Calculated properties

Q: What does DFT-HSE06 give for InGa2AlO6 [P1]?
A: The volume is 10 Å³ per atom.

Q: What does PET-OMat-S (machine-learned potential) give for ZnMoO4 [I41/a] (at 4 GPa)?
A: The volume is 11 Å³ per atom.
As measured, ZnMoO4 (P-1) at ambient pressure has a volume of 14.27 Å³/atom (diffraction).

Task: estimate the PET-OMat-S (machine-learned potential) result for Ta5Cr [C2/m] (+1% uniaxial strain along [001]) (remark: without LO-TO splitting).
Answer: highest zone-center phonon frequency 214 cm⁻¹

Q: What does WC give for Na2CaO2 [P-3m1]?
A: The calculated smallest direct gap is 2.683 eV.

Task: estimate the DFT-PBEsol result for InLiS2 [P-4m2].
Answer: elastic Debye temperature 262.2 K

Task: estimate the DFT-HSE06 result for Ba2VO4 [I4/mmm] (+3% biaxial strain in the (100) plane, other dimensions held).
Answer: lowest optical phonon at the zone centre (negative if imaginary) -202.8 cm⁻¹

Q: What does DFT-r2SCAN give for NbNi4 [I4/m] (on the lattice of NbPt4)?
A: The mean distance to the nearest neighbour is 2.727 Å and the mean distance from the Ni site to its 12 nearest neighbours is 2.813 Å.

Task: estimate the DFT-HSE06 result for FeSSe [Pmn21] (+2.25% shear strain between [010] and [001]).
Answer: calculated smallest direct gap 2.478 eV

Task: estimate the r2SCAN+rVV10 result for GeO4Sn3 [Pm] (remark: without LO-TO splitting).
Answer: highest zone-center phonon frequency 652 cm⁻¹

Task: estimate the PET-MAD-S 1.6 (machine-learned potential) result for HfO4Pb [I41md] (remark: doubtful: the cell and its end members may not have kept one structure).
Answer: energy of mixing from PbO2 and HfO2 in the P42/mnm structure 38.32 meV/atom

Task: estimate the DFT-HSE06 result for Cl5Cs2ISi [I4mm].
Answer: bulk modulus 9 GPa

Q: What does WC give for Al2Cu2HfZn2Zr [P-4m2]?
A: The density of states within about 0.2 eV of the Fermi level is 0.300 states/eV per atom.

Q: What does DFT-r2SCAN give for Ag4Au2TaNbS8 [P-4m2]?
A: The mean electronic relative permittivity is 5.108 and the long-wavelength refractive index (mean over directions) is 2.260.

Q: What does DFT-PBEsol give for NbSi3Ti2 [P-6m2] (on the lattice of Ti2NbAl3)?
A: The resistivity times mean free path, ρλ (along c) is 40.58 10⁻¹⁶ Ω m².

Task: estimate the DFT-r2SCAN result for Cd2Ni3Si [R-3m] (on the lattice of Mg2Ni3Si) (remark: without LO-TO splitting).
Answer: highest zone-center phonon frequency 422 cm⁻¹

Q: What does DFT-PBEsol give for LuBiV2O8 [I-4]?
A: The formation energy is -2.5 eV per atom.